compound	symmetry	system	experiment	functional	remark	atomic volume [Å³/atom]
Ga2In2N3As	Cm	-	-	hybrid DFT (HSE06)	-	16.0
HfZr2S2Se4	P3m1	(0001) plane strained biaxially by -1.5%	-	rev-vdW-DF2	-	23.6
Ba4Cl3FAt4	I-42m	-	-	rev-vdW-DF2	-	35.6
Ga2AlBN4	P-42m	(001) plane strained biaxially by +0.75%	-	DFT (r2SCAN)	-	9.7
KLi4CuO2Se	P4/mmm	-	-	DFT (r2SCAN)	-	16.5
Ti2N2O	I4/mmm	-	-	DFT (r2SCAN)	-	14.2
V6RhGa	Pm-3	-	-	HISS	-	13.0
Rh3Sn	I4/mmm	(100) plane strained biaxially by -1%	-	DFT (r2SCAN)	-	15.0
CaZn3SeTe3	R3m	(0001) plane strained biaxially by +1.6%	-	DFT (LDA)	-	29.5
SrMgC4	Cmmm	-	-	DFT (PBEsol)	-	16.6
Mo2RhPt	Pmmm	-	-	PET-MAD-S 1.6 (machine-learned potential)	-	14.8
HfReSi	P-62m	-	-	BEEF-vdW	-	15.9
Mg4Zn3HgAs4	P1	-	-	MACE-MPA-0 (machine-learned potential)	doubtful: it relaxed to a cell whose proportions differ from the given one's by over 8%	21.2
Pb4S2SeTe	I-4m2	at 1 GPa	-	DFT (r2SCAN)	-	29.0
Au2SiSe3	Cc	-	-	PET-OMat-S (machine-learned potential)	-	26.7
Zr2TaNbGe2	P-4m2	-	-	revTPSS	-	18.4
CsMg2Cd2P3	R-3m	-	-	r²SCAN+rVV10	-	25.1
Föppl-structure lithium peroxide	-	(11-20) plane strained biaxially by -1%	unstrained LiO (P63/mmc): volume = 8.47 Å³/atom (diffraction)	DFT (PBEsol)	-	7.9
ordered Hf0.5Ti0.5Se2	P2/m	(100) plane strained biaxially by +1%	-	DFT (LDA)	-	21.8
Cd2HgSe3	Cmc21	-	-	Stillinger-Weber (force field)	-	27.8
In4AlPBi4	I-4m2	-	-	r²SCAN+SOC	-	34.6
TiNb2TaC3	R3m	-	-	DFT (PBEsol)	-	12.0
ordered Ge0.125Si0.875	P-4m2	(001) plane strained biaxially by +1.5%	-	GFN1-xTB (tight binding)	-	22.6
KMgBO3	C2/c	-	KMgBO3 (P213): volume = 13.30 Å³/atom (295 K, diffraction)	DFT (r2SCAN)	-	11.6
CaNiGeSi2	I4mm	-	-	DFT (r2SCAN)	-	16.6
ordered Mo0.75W0.25O3	P1	(001) plane strained biaxially by -1.5%	-	PET-OMAD-S (machine-learned potential)	-	13.2
Cu3Au-type Pt3Sn	-	-	volume = 16.00 Å³/atom (diffraction)	LAK	-	17.0
Sb2Se2S	C2/m	-	-	r²SCAN+rVV10	-	26.2
TaHfC	P-1	-	-	DFT (PBEsol)	-	14.7
BaMgCO3F2	P63/m	-	-	DFT (PBEsol)	-	12.3
BeZn3SeTe3	Amm2	-	-	MACE-MPA-0 (machine-learned potential)	-	26.4
Bi2Sb2S2Te3Se	Cm	-	-	SevenNet-0+D3(BJ) (machine-learned potential)	-	29.0